{"formula": "tetragonal La2FeTiO6", "sg": "P4/mmm, tetragonal", "xc": "GGA-PBE", "lattice constant a [Å]": 5.594, "lattice constant c [Å]": 3.912, "density [g/cm³]": 6.478, "mean distance to the nearest neighbour [Å]": 2.111, "shortest distance from Fe to its first shell of neighbours [Å]": 1.956, "longest distance from Fe to its first shell of neighbours [Å]": 2.019}
{"formula": "PdRuNi2Ge2Si2", "sg": "Pm", "case": "at 20 GPa", "xc": "GGA-PBE", "density of states within about 0.4 eV of the Fermi level [states/eV per atom]": 0.238}
{"formula": "GaIn2BP4", "sg": "Pm", "xc": "GGA-PBE", "volume [Å³ per atom]": 21.0}
{"formula": "orthorhombic ordered Sn0.5Ge0.5Se", "sg": "Pmc21, orthorhombic", "case": "-3% uniaxial strain along [100]", "xc": "rVV10", "lowest optical phonon at the zone centre (negative if imaginary) [cm⁻¹]": 28.52}
{"formula": "tetragonal ScGaAl2N4", "sg": "P4mm, tetragonal", "case": "-1% uniaxial strain along [100]", "xc": "GGA-PBE", "lowest optical phonon at the zone centre (negative if imaginary) [cm⁻¹]": 146.6}
{"formula": "In3AlB2N6", "sg": "Cm", "case": "at 2.5 GPa", "xc": "SCAN", "hole mass (harmonic mean over directions) [m_e]": 0.438}
{"formula": "tetragonal LaY3Mn4Si4", "sg": "P4mm, tetragonal", "xc": "GGA-PBE", "largest spin moment on one atom [μB]": 2.030}
{"formula": "Be3Cd4SeTe6", "sg": "Cm", "xc": "PET-MAD-S 1.6 (machine-learned potential)", "formation energy [eV per atom]": -0.54}
{"formula": "cubic La3Al", "sg": "Pm-3m, cubic", "xc": "DFT-LDA", "formation energy [eV per atom]": -0.19}
{"formula": "orthorhombic ordered AlP0.25As0.75", "sg": "Pmm2, orthorhombic", "xc": "GFN1-xTB (tight binding)", "volume [Å³ per atom]": 21.5}
{"formula": "rhombohedral MgNiO2", "sg": "R-3m, rhombohedral", "case": "+2.4% biaxial strain in the (0001) plane", "xc": "PW91", "net magnetic moment [μB per atom]": 0.00}
{"formula": "orthorhombic AgBiO2", "sg": "Pmc21, orthorhombic", "xc": "PBE+D3", "computed band gap [eV]": 0.63}
{"formula": "Co2Pd", "sg": "P-3m1", "case": "-3% biaxial strain in the (0001) plane, other dimensions held", "xc": "MACE-MPA-0 (machine-learned potential)", "remark": "without LO-TO splitting", "highest zone-center phonon frequency [cm⁻¹]": 278}
{"formula": "tetragonal La2ScAlO6", "sg": "P4/mmm, tetragonal", "xc": "AM05", "computed band gap [eV]": 2.86}
{"formula": "diamond cubic silicon", "sg": "Fd-3m, cubic", "xc": "PET-OMat-S (machine-learned potential)", "bulk modulus [GPa]": 86, "experiment": "bulk modulus = 98.8 GPa (300 K)"}
{"formula": "rhombohedral cadmium zirconate", "sg": "R3c, rhombohedral", "case": "+1% biaxial strain in the (10-10) plane", "xc": "DFT-LDA", "computed smallest direct gap [eV]": 2.475}
{"formula": "trigonal Sn4C3Ge", "sg": "P3m1, trigonal", "xc": "rev-vdW-DF2", "density of states within about 0.2 eV of the Fermi level [states/eV per atom]": 0.236}
{"formula": "W2MoS6", "case": "2D form, +2.4% uniaxial strain in its plane, at right angles to a shortest lattice vector", "xc": "GGA-PBEsol", "lattice constant a [Å]": 3.128, "lattice constant b [Å]": 16.72, "mean distance to the nearest neighbour [Å]": 2.396, "height between the outermost atoms [Å]": 3.113, "shortest distance from S to its first shell of neighbours [Å]": 2.393, "longest distance from S to its first shell of neighbours [Å]": 2.420}
{"formula": "tetragonal ordered ZnS0.5Te0.5", "sg": "P-4m2, tetragonal", "xc": "GGA-PBE", "lowest optical phonon at the zone centre (negative if imaginary) [cm⁻¹]": 67.50}
{"formula": "monoclinic ordered Hf0.25Ti0.75O2", "sg": "C2/m, monoclinic", "xc": "GFN1-xTB (tight binding)", "hole mass (harmonic mean over directions) [m_e]": 0.793}
{"formula": "rhombohedral ScInO3", "sg": "R32, rhombohedral", "xc": "MACE-MPA-0 (machine-learned potential)", "formation energy [eV per atom]": -2.68}
{"formula": "fcc palladium", "xc": "GGA-PBE", "bulk modulus [GPa]": 168, "experiment": "bulk modulus = 180.8 GPa (298 K, isothermal)"}
{"formula": "hexagonal ordered Ge0.75Si0.25", "sg": "P-6m2, hexagonal", "case": "+1.5% uniaxial strain along [0001]", "xc": "r²SCAN", "volume [Å³ per atom]": 22.2}
{"formula": "Ru", "sg": "Fm-3m", "xc": "SevenNet-l3i5 (machine-learned potential)", "shear modulus (Hill average) [GPa]": 91.80, "Young's modulus (Hill average) [GPa]": 251.3, "elastic constant C11 [GPa]": 393.6, "elastic constant C12 [GPa]": 280.9, "elastic constant C44 [GPa]": 127.4, "Poisson's ratio (Hill average)": 0.368, "experiment": "Ru (P63/mmc): Young's modulus = 414 GPa (annealed), Poisson's ratio = 0.245 (single crystal, Hill average of measured single-crystal constants); Ru (hcp, P63/mmc): shear modulus = 173 GPa"}
{"formula": "tetragonal tungsten disilicide", "sg": "I4/mmm, tetragonal", "case": "+2% biaxial strain in the (001) plane", "xc": "GGA-PBEsol", "density of states within about 0.2 eV of the Fermi level [states/eV per atom]": 0.087, "energy relative to the unstrained cell [meV/atom]": 16.76, "mean in-plane stress, positive in tension [GPa]": 9.781}
{"formula": "rhombohedral ScBiFe2O6", "sg": "R3, rhombohedral", "xc": "GGA-PBEsol", "lattice constant a [Å]": 5.282, "lattice constant c [Å]": 13.65, "density [g/cm³]": 6.973, "mean distance to the nearest neighbour [Å]": 1.988, "shortest distance from Bi to its first shell of neighbours [Å]": 2.312, "longest distance from Bi to its first shell of neighbours [Å]": 2.416}
{"formula": "trigonal AgCuPt", "sg": "P3m1, trigonal", "xc": "EAM (force field)", "lowest optical phonon at the zone centre (negative if imaginary) [cm⁻¹]": 64.37}
{"formula": "NbReS2Te2", "sg": "P-6m2", "xc": "PBE+D3(BJ)", "density [g/cm³]": 7.862, "mean distance to the nearest neighbour [Å]": 2.595, "lattice constant a [Å]": 3.373, "lattice constant c [Å]": 12.83, "mean distance from the Nb site to its 6 nearest neighbours [Å]": 2.778}
{"formula": "rhombohedral InGa2N3", "sg": "R3, rhombohedral", "case": "+1.2% biaxial strain in the (0001) plane", "xc": "PBE0@PBE", "computed smallest direct gap [eV]": 2.322}
{"formula": "trigonal ordered Ga0.375Al0.625As", "sg": "P3m1, trigonal", "case": "+2.4% biaxial strain in the (11-20) plane", "xc": "r²SCAN", "mean electron effective mass [electron masses]": 0.10}
{"formula": "rhombohedral Cd3Zn2S4Se", "sg": "R3m, rhombohedral", "xc": "revPBE+D3(BJ)", "remark": "without LO-TO splitting", "highest zone-center phonon frequency [cm⁻¹]": 332}
{"formula": "tetragonal sodium indium tungstate", "sg": "I-4, tetragonal", "xc": "r²SCAN", "computed band gap [eV]": 2.64}